Calculated properties

When C2NTaTi2 (P63/mmc) is calculated with DFT (r2SCAN), the volume is 10 Å³/atom.

When ordered BSe0.5S0.5 (R3m) is calculated with r2SCAN+rVV10, the volume is 15 Å³/atom.

We ran r2SCAN+U on Mg3FeO4 (Pm-3m) and found that its volume is 10 Å³/atom.

We ran r2SCANh on CuS14TlZn12 (P1) and found that its volume is 20 Å³/atom.

When FeO6TiY2 (P21/c) is calculated with DFT (r2SCAN), the volume is 11 Å³/atom.

When Ti2NbAu2 (I4/mmm) is calculated with optB86b-vdW, the volume is 17 Å³/atom.

We ran rev-vdW-DF2 on BiBrS (P-3m1) and found that its volume is 30 Å³/atom. As measured, BiBrS (Pnma) has a volume of 26.00 Å³/atom (diffraction).

We ran DFT (r2SCAN) on MgGeSeCl2 (P3m1) and found that its volume is 26 Å³/atom.

When 3R-Ta2CS2 (R-3m) is calculated with DFT (r2SCAN), the volume is 16 Å³/atom.

When Cu2MoO5 (C2/m) is calculated with hybrid DFT (HSE06), the volume is 14 Å³/atom.

When Co2Ni5 (C2/c) is calculated with DFT (r2SCAN), the volume is 11 Å³/atom.

We ran DFT (r2SCAN) on BiSiAsO5 (P21) and found that its volume is 17 Å³/atom.

When Cs2O (Fd-3m) is calculated with r2SCAN+rVV10, the volume is 32 Å³/atom. Experiment gives Cs2O (R-3m) a volume of 33.10 Å³/atom (diffraction).

When Ca7CuO16Zn8 (Pmn21) is calculated with r2SCANh, the volume is 12 Å³/atom.

When NaSc18S21 (P-62m) is calculated with r2SCAN+rVV10, the volume is 19 Å³/atom.

We ran r2SCAN+rVV10 on MgRbSiTe3 (C2/m) and found that its volume is 34 Å³/atom.